Calculated properties

When Al3Ir2NiZr3 (P-62m, hexagonal) is calculated with DFT-r2SCAN, the wavelength at the reflectance minimum is 610 nm and the dip reflectance is 53 %.

We ran DFT-r2SCAN on AgAu4 (Immm, orthorhombic) and found that its average interband dielectric loss factor ε″ over the 800–2500 nm band is 11.

We ran r2SCAN+rVV10 on BaPd2Sb (Pmmn) (remark: metallic, and in good metals electrons carry most of the heat) and found that its Pugh ratio (K/G) is 2.86, its P-wave velocity VP is 3.28 km s⁻¹, its transverse acoustic velocity is 1.60 km s⁻¹, its Debye-averaged speed of sound is 1.80 km s⁻¹, its Debye temperature θD is 182 K and its minimum lattice thermal conductivity κ_min is 0.42 W m⁻¹ K⁻¹.

We ran DFT-r2SCAN on Cu5Mg4Sc (P4/mmm, tetragonal) and found that its elastic constant C11 is 107 GPa, its elastic constant C12 is 62.6 GPa, its elastic constant C13 is 62.6 GPa, its elastic constant C33 is 114 GPa, its elastic constant C44 is 62.8 GPa and its elastic constant C66 is 66.8 GPa.

When CoLaSi2 (Cmcm, orthorhombic) is calculated with DFT-r2SCAN, the atomic volume is 18.0 Å³/atom.

We ran r2SCAN+U on Cs2Np3O12Pd (R-3m, rhombohedral) and found that its atomic volume is 17.4 Å³/atom.

We ran DFT-r2SCAN on CuPd5Y2 (Pbam, orthorhombic) and found that its Pd–Cu nearest-neighbor distance is 2.78 Å and its Y–Pd nearest-neighbor distance is 2.83 Å.

When AlCoGaIr (F-43m, cubic) is calculated with DFT-r2SCAN, the Co 3d PDOS at EF (states/eV/Co atom) is 0.33, the Ir 5d PDOS at EF (states/eV/Ir atom) is 0.24, the Ga 4s PDOS at EF (states/eV/Ga atom) is 0.012, the Ga 4p PDOS at EF (states/eV/Ga atom) is 0.12 and the Al 3p PDOS at EF (states/eV/Al atom) is 0.11.

We ran DFT-r2SCAN on MnNi2S4 (Imma, orthorhombic) and found that its elastic constant C11 is 140 GPa, its elastic constant C12 is 45.7 GPa, its elastic constant C13 is 52.0 GPa, its elastic constant C22 is 152 GPa, its elastic constant C23 is 63.3 GPa and its elastic constant C33 is 132 GPa.

We ran r2SCAN+rVV10 on Rb2Ac2HfSe6 (C2/m) and found that its computed Eg (direct) is 2.44 eV and its computed SOC-corrected band gap is 2.23 eV.

When Pd3ScY2 (P-3m1, trigonal) is calculated with DFT-r2SCAN, the ωp is 5.52 eV, the rms band velocity at the Fermi level is 6.34 ×10⁵ m/s, the bulk resistivity × electron mean free path is 10.6 ×10⁻¹⁶ Ω m², the lowest Drude plasma frequency is 5.28 eV, the max. plasma freq. is 5.64 eV and the ρ × λ (best axis) is 10.1 ×10⁻¹⁶ Ω m².

We ran DFT-r2SCAN on ZrCuSiAs-type AsLaMnO and found that its electron occupation of the 5d subshell per lanthanum atom is 1.3, its VBM-referenced center of mass of the occupied La 5d partial DOS is -3.93 eV, its electron occupation of the 4f subshell per lanthanum atom is 0.2, its VBM-referenced center of mass of the occupied La 4f partial DOS is -3.06 eV, its electron occupation of the 3d subshell per manganese atom is 5.5 and its VBM-referenced center of mass of the occupied Mn 3d partial DOS is -2.98 eV.

We ran r2SCAN+rVV10 on CuInTe2 (Pmn21) and found that its atomic volume is 29.9 Å³/atom. As measured, CuInTe2 (I-42d) has a volume of 29.33 Å³/atom (diffraction).

When HfPdSn (P6_3mc, hexagonal) is calculated with DFT-r2SCAN, the Hf 5d PDOS at EF (states/eV/Hf atom) is 0.34, the Pd 4d PDOS at EF (states/eV/Pd atom) is 0.11, the Sn 5s PDOS at EF (states/eV/Sn atom) is 0.003 and the Sn 5p PDOS at EF (states/eV/Sn atom) is 0.091.

We ran DFT-r2SCAN on AgMgSc (I4mm, tetragonal) and found that its wavelength at the reflectance minimum is 410 nm and its dip reflectance is 38 %.

We ran r2SCAN+rVV10 shifted to the HSE06 gap on Br4CaLiRb (P2_1/m, monoclinic) and found that its zero-frequency electronic refractive index is 1.74, its clamped-ion dielectric permittivity ε(∞) is 3.02, its real part of the complex refractive index at 589 nm is 1.77, its Δn (long-wavelength limit) is 0.023, its Δn at 589 nm is 0.023 and its constringence is 35.

We ran DFT-r2SCAN on ordered Zr0.5Ti0.5Pd2 (Cmcm, orthorhombic) and found that its bare conduction-electron plasma energy Ep is 2.67 eV, its minimum unscreened plasma energy over polarizations is 2.31 eV, its position of the lowest plasmon resonance is 10.62 eV, its solar energy absorption of an opaque layer is 46 %, its visible transmittance T_vis at a film thickness of 10 nm is 21 % and its width of the hyperbolic frequency range is 0.00 eV.

We ran DFT-r2SCAN on Au8CaCu4 (I4/mmm, tetragonal) and found that its DOS at the Fermi level is 0.26 per eV per atom.

When Pd8Al2Sn (Immm) is calculated with DFT-r2SCAN, the avg. Bader charge (Pd) is -0.58 e, the avg. Bader charge (Al) is 1.87 e and the avg. Bader charge (Sn) is 0.87 e.

We ran r2SCAN+U on Cs4F12Mn2Pd (I4_1/amd, tetragonal) and found that its absolute value of the nuclear quadrupole coupling constant of manganese is 18.5 MHz and its max. NQR freq. (Mn) is 5.29 MHz.

When MoTi (Imma, orthorhombic) is calculated with DFT-r2SCAN, the elastic constant C11 is 273 GPa, the elastic constant C12 is 122 GPa, the elastic constant C13 is 130 GPa, the elastic constant C22 is 238 GPa, the elastic constant C23 is 141 GPa and the elastic constant C33 is 258 GPa.

We ran DFT-r2SCAN on AuMg6Pd (I4/mmm, tetragonal) and found that its width of the hyperbolic frequency range is 0.00 eV and its average interband dielectric loss factor ε″ over the 800–2500 nm band is 39.

When ClRe3S4 (P2_1/c, monoclinic) is calculated with DFT-r2SCAN, the a-axis hole effective mass is 3.0 m_0, the hole mass along the b-axis is 12 m_0 and the mh* (⊥ ab plane) is 16 m_0.

When Br8InNa2Pu (P2/m, monoclinic) is calculated with r2SCAN+rVV10 shifted to the HSE06 gap, the zero-frequency electronic refractive index is 1.81, the clamped-ion dielectric permittivity ε(∞) is 3.28, the real part of the complex refractive index at 589 nm is 1.85, the Δn (long-wavelength limit) is 0.072, the Δn at 589 nm is 0.081 and the constringence is 29.